Computed values

crystal & symmetry & case & theory & Curie point from linear-response theory [K] & experiment \\
\hline
Dy2Mn3Co7 & P-3m1 & transition: Curie & r2SCAN linear response, Monte Carlo & 1345 & - \\
Heusler Co2MnSi & Fm-3m & transition: Curie & r2SCAN linear response, Monte Carlo & 1220 & Curie temperature 985 K \\
Zn3Fe2SiS8 & Pc & transition: Curie & r2SCAN linear response, Monte Carlo & 671 & - \\
ThFe4Ni8 & I4/mmm & transition: Curie & r2SCAN linear response, Monte Carlo & 1284 & - \\
Ac4NiMn3O12 & R-3 & transition: Curie & r2SCAN+U linear response, Monte Carlo & 471 & - \\
L12 MnNi3 & Pm-3m & transition: Curie & r2SCAN linear response, Monte Carlo & 1527 & Curie temperature 470 °C (atomically ordered) \\